DFT results

- UAs₂ (uranium diarsenide) (#129): r2SCANh μ_spin(U) 2.03 Bohr magnetons; vs experiment: ordered moment = 1.6 μB (for U, 4.2 K)
- Cu₃Pt (#221): revPBE+D3 formation energy -0.12 eV/atom; vs experiment: formation enthalpy = -43.19 kJ/mol (powder, direct synthesis calorimetry)
- β-lithium metagallate: AM05 shear modulus (isotropic average) 47.2 GPa, orientation-averaged Young's modulus 120 GPa, ν (polycrystalline) 0.268, c11 165 GPa, c12 65.5 GPa, c13 49.2 GPa
- AlC₃Ta₄ MAX phase: SCAN c33 434 GPa, c44 146 GPa, c66 170 GPa
- SbSBr (Pnma): BLYP (remark: it relaxed far from the starting structure) calculated Eg (direct) 1.63 eV; vs experiment: band gap = 2.2 eV (single crystal, photoconductivity spectrum)
- rock-salt potassium bromide: LDA formation energy -1.77 eV/atom; vs experiment: formation enthalpy = -93.7 kcal/mol (NaCl type, 298 K)
- ThOTe (thorium oxide telluride) (#129), on the r2SCAN structure: LC-ωPBE (remark: it relaxed far from the starting structure) calculated E_gap 5.71 eV; vs experiment: optical gap = 1.45 eV (at an unstated temperature, by optical absorption, on a single crystal)
- calcite-type vanadium(III) borate (#167): HSEsol a-axis length 4.580 Å, lattice parameter c 14.398 Å; vs experiment: a = 4.573, c = 14.32 Å (diffraction)
- Ba5In4Te4S7 (Imm2): BLYP formation energy -1.39 eV/atom
- CeSi (cerium monosilicide) (#62): AM05 formation energy -0.65 eV/atom
- pyrite-type SiP2 (Pa-3): optB88-vdW a-axis length 5.774 Å; vs experiment: a = 5.704 Å (cubic pyrite-type, powder X-ray diffraction)
- YMnO₃ (yttrium manganate) (#185): vdW-DF3-opt2 average volume per atom 12.3 Å3/atom; vs experiment: volume = 12.41 Å³/atom (293 K, diffraction)
- forsterite (dimagnesium silicate) (#62): HSE06+D3 a-axis length 10.069 Å, lattice constant b 5.916 Å, lattice parameter c 4.717 Å; vs experiment: a = 10.198, b = 5.979, c = 4.749 Å (diffraction, on the paper's own axes)
- AlN (aluminium nitride) (#216): PBE formation energy -1.35 eV/atom; vs experiment: AlN (hexagonal, P63mc): formation enthalpy = -318.6 kJ/mol
- Al (aluminium): r2SCAN cohesion energy 3.59 eV/atom; vs experiment: cohesive energy = 3.36 eV per atom (sublimation energy)
- caesium bismuth bromide perovskite: PBEsol a-axis length 7.912 Å, lattice parameter c 9.809 Å; vs experiment: a = 7.969, c = 9.858 Å (trigonal (I), 300 K, powder XRD)
- gray tin (elemental tin): PBE0 (remark: without LO-TO splitting) ω_max(Γ) 193 cm-1; vs experiment: Sn (diamond cubic (alpha-Sn), Fd-3m): highest zone-centre phonon = 198 cm⁻¹ (film, 300 K, Raman spectroscopy)
- tetragonal TlSe (I4/mcm): revTPSS average volume per atom 28.1 Å3/atom; vs experiment: volume = 28.02 Å³/atom (diffraction)
- CoGa₃ (#136): vdW-DF-cx net magnetization 0.00 μB per atom
- rutile MnF2 (P42/mnm): PBEsol+U, on the crystal relaxed again in that, with a U of 3.9 eV on Mn (remark: the highest of several in any direction) zone-center LO phonon frequency 480 cm-1
- rock-salt BaO (Fm-3m), on the r2SCAN structure: r2SCAN with independent particles and HSE06's gap, where absorption reaches 1 per μm calculated Eg,opt 3.56 eV; vs experiment: band gap = 4.2 eV (single crystal)
- Ir3Ge7-type trimolybdenum heptaantimonide: optB86b-vdW average volume per atom 22.2 Å3/atom
- CdCs₂Ge₃Se₈ (#19): SCAN average volume per atom 32.5 Å3/atom; vs experiment: volume = 31.10 Å³/atom (293 K, diffraction)
- chalcopyrite CdSnAs2 (I-42d): MS2 a-axis length 6.132 Å, lattice parameter c 12.058 Å; vs experiment: a = 6.089, c = 11.925 Å (chalcopyrite, 298 K)